Calculated properties

When ZnBe₄Se₅ (C2) is calculated with r2SCAN+rVV10, the compression modulus is 78 GPa. We ran DFT (r2SCAN) on Ru₉Zn₇Sb₈ (Fm3̄m) and found that its compression modulus is 149 GPa. When Ba₃AgCdS₃F₃ (P4̄m2) is calculated with DFT (r2SCAN), the compression modulus is 55 GPa. We ran DFT (r2SCAN) on Fe8Co16Sn7P (Fm-3m) and found that its compression modulus is 184 GPa. We ran DFT (r2SCAN) on PbHfO3 (Pbam) and found that its compression modulus is 135 GPa. Experimentally, PbHfO3 (Pbam) has a bulk modulus of 142 GPa (orthorhombic perovskite). When La2Se2S (Pnma) is calculated with r2SCAN+rVV10, the compression modulus is 67 GPa. We ran DFT (r2SCAN) on TaMoC (P4/nmm) and found that its compression modulus is 292 GPa. We ran DFT (r2SCAN) on PrOsSi (I4₁md) and found that its compression modulus is 124 GPa. When Y6Ni23 (R3m) is calculated with DFT (r2SCAN), the compression modulus is 148 GPa. We ran r2SCAN+rVV10 on Cu2HfI6 (P21/c) and found that its compression modulus is 14 GPa. We ran DFT (r2SCAN) on Ga₂Ir₃Se₄ (P2₁/c) and found that its compression modulus is 132 GPa. We ran DFT (r2SCAN) on Ba4LaBiSe4 (I4/m) and found that its compression modulus is 39 GPa. When V₅Mn₄Fe₂ (I4/mmm) is calculated with DFT (r2SCAN), the compression modulus is 106 GPa. We ran DFT (PBEsol) on WOsIr₂ (P2/m) and found that its compression modulus is 384 GPa. When cubic double perovskite Ba₂YBiO₆ is calculated with r2SCAN+rVV10, the compression modulus is 133 GPa. When Ba₂YO₃ (P4/nmm) is calculated with r2SCAN+rVV10, the compression modulus is 45 GPa. We ran r2SCAN+rVV10 on K₂Zn₂₁Se₂₂ (P1) and found that its compression modulus is 59 GPa. When Rb₆K₂Na₃InAl₄F₂₄ (R3m) is calculated with DFT (r2SCAN), the compression modulus is 48 GPa. We ran DFT (r2SCAN) on Ni₈OSe₁₅ (P1) and found that its compression modulus is 72 GPa. We ran DFT (r2SCAN) on K₂Nb₆P₃S₆ (P6̄2m) and found that its compression modulus is 83 GPa. When Y₁₁W₁₂SiO₄₈ (P1) is calculated with r2SCAN+U, the compression modulus is 113 GPa. When Zr₅Si₂SbO (Cmcm) is calculated with DFT (r2SCAN), the compression modulus is 148 GPa. We ran DFT (r2SCAN) on ScNbMnAl3 (P63mc) and found that its compression modulus is 114 GPa. We ran DFT (r2SCAN) on BiRh₂Te₃ (Pc) and found that its compression modulus is 100 GPa. When AlF3 (P1) is calculated with DFT (r2SCAN), the compression modulus is 47 GPa. In experiments on AlF3 (R-3c), the bulk modulus is 53.06 GPa (powder, 295 K, diamond-anvil X-ray diffraction). When In₄Bi₃Te (P4mm) is calculated with r2SCAN+rVV10, the compression modulus is 32 GPa. When ScMnAl (Imma) is calculated with DFT (r2SCAN), the compression modulus is 80 GPa. When ZrCuGe (Pnma) is calculated with DFT (PBEsol), the compression modulus is 150 GPa. We ran r2SCAN+U on CoMnO₂ (Pna2₁) and found that its compression modulus is 130 GPa. When InGa2AlO6 (C2/c) is calculated with r2SCAN+rVV10, the compression modulus is 186 GPa. When Ba2CaSnTe4 (P2/m) is calculated with DFT (r2SCAN), the compression modulus is 35 GPa. We ran DFT (r2SCAN) on cubic perovskite RbMgF₃ and found that its compression modulus is 77 GPa.